Calculated properties

Zn3TeO6 (R-3)
functional: HSE
average volume per atom: 11.3 Å³/atom
observed: Zn3TeO6 (C2/c): volume = 11.32 Å³/atom (293 K, diffraction)

LaP5 (P21/m)
functional: r²SCAN
average volume per atom: 22.1 Å³/atom

Pd5Bi2 (C2/m)
functional: r²SCAN
average volume per atom: 18.1 Å³/atom

YPt3P (P4mm)
functional: r²SCAN
average volume per atom: 17.4 Å³/atom

Bi8Mg16ZnO36 (P1), no spin
functional: r²SCAN
average volume per atom: 11.6 Å³/atom

BiMg2VO6 (Cmcm)
functional: HSE
average volume per atom: 13.3 Å³/atom

Fe5Ir (Cmmm)
functional: r²SCAN
average volume per atom: 12.4 Å³/atom

Cu2InBSe4 (I-4)
functional: r2SCAN+rVV10
average volume per atom: 20.3 Å³/atom

Y16HgSi31 (Fmm2)
functional: r²SCAN
average volume per atom: 19.3 Å³/atom

CrBe8Ge3Si4P16 (I-4)
functional: r²SCAN
average volume per atom: 17.1 Å³/atom

Sc4Ge3 (I-43d)
functional: r²SCAN
average volume per atom: 20.1 Å³/atom

Ag2CdSnSe2S2 (C2)
functional: r2SCAN+rVV10
average volume per atom: 25.8 Å³/atom

Ta5Si3F (P63/mcm)
functional: r²SCAN
average volume per atom: 14.8 Å³/atom

SmAuCd (P-62m)
functional: r²SCAN
average volume per atom: 23.4 Å³/atom

YIn(BO3)2 (R-3)
functional: r2SCAN+rVV10
average volume per atom: 11.1 Å³/atom

SrGe3 (I4/mmm)
functional: r²SCAN
average volume per atom: 22.8 Å³/atom